| formula | symmetry | functional | V/N [Å^3/atom] | observed |
|---|---|---|---|---|
| CaCu5 | #191 | DFT-r2SCAN | 14.7 | - |
| double perovskite Ba2NiMoO6 | - | DFT-HSE06 | 13.0 | volume 13.03 Å³/atom (diffraction) |
| Cd2MnTe3 | #156 | r²SCAN+rVV10 | 33.4 | - |
| Hg4Te3Se | #31 | r²SCAN+rVV10 | 33.3 | - |